Simulation summary

compound & space group & case & measured & method & remark & result \\
\hline
defect chalcopyrite ZnIn₂Se₄ & - & ε_biaxial = -1%, strain plane (001) & unstrained ZnIn2Se4 (defect chalcopyrite, I-4): band gap = 1.82 eV (photoelectric) & HSE06 & - & theoretical widest band gap in the vicinity of the Fermi level 1.898 eV; theoretical E_LUMO − E_HOMO 1.898 eV \\
tetragonal PbS₂ & I4/mcm & (100) facet, 9.1-Å-thick slab & - & PBEsol & - & surface energy γ 0.43 J/m2 \\
Zr2Ti3N5 & R-3m & O substituting for N (next to 6 Ti), 20% O & - & PBEsol+U & - & density of electronic states g(E) within roughly 0.4 eV on either side of the Fermi level 0.447 states/eV per atom \\
triclinic NbSe₂Br₂ & P1̄ & 2D sheet, 1-layer slab & - & PBE+D3(BJ) & - & cleavage energy E_cl 0.30 J/m2 \\
monoclinic HfPtS₄ & P2/m & - & - & r2SCAN+rVV10 & doubtful: the cell's symmetry or starting geometry may have kept it from a lower structure & directionally averaged hole effective mass (harmonic mean) 0.657 mₑ \\
monoclinic W₃MoSe₄Te₄ & Pm & neutral V_Te (site 2 of 4), pure-element reservoirs, 24-atom supercell & - & optB88-vdW & doubtful: it includes the strain energy of another functional's geometry & energy of formation 2.58 eV \\
La & - & film with its surfaces parallel to the (101̄0) planes, ~10 Å thick, outermost La replaced by Y & - & PBE & - & theoretical band gap 0.00 eV \\
orthorhombic ZrTi₃N₄ & Cmmm & Mo_Zr, sublattice concentration 1/4 & - & PBE & - & substitution energy 2.58 eV \\
wurtzite BP & P63mc & (10-10) surface, 13.8 Å film & - & PBEsol & - & conduction band minimum below the vacuum level 4.54 eV \\
trigonal Al₂NP & P3m1 & Sn_P, doped with 11.1% tin, biaxially strained by -2% in the ordered crystal's own (0001) plane & - & PBEsol & - & lattice constant a 3.390 angstrom; c lattice constant 5.959 angstrom; average distance from the impurity site to the 4 nearest atoms 2.524 angstrom; lattice volume change on a per-atom basis 2.054 % \\
zinc-blende GaP & F4̄3m & - & volume = 20.24 Å³/atom (diffraction) & SCAN & - & average volume per atom 20.5 A^3/atom \\
orthorhombic Ni₂GaAs & Pmn2₁ & (100) facet, 5.1-Å-thick slab & - & PBE & doubtful: it includes the strain energy of another functional's geometry & surface energy γ 1.26 J/m2 \\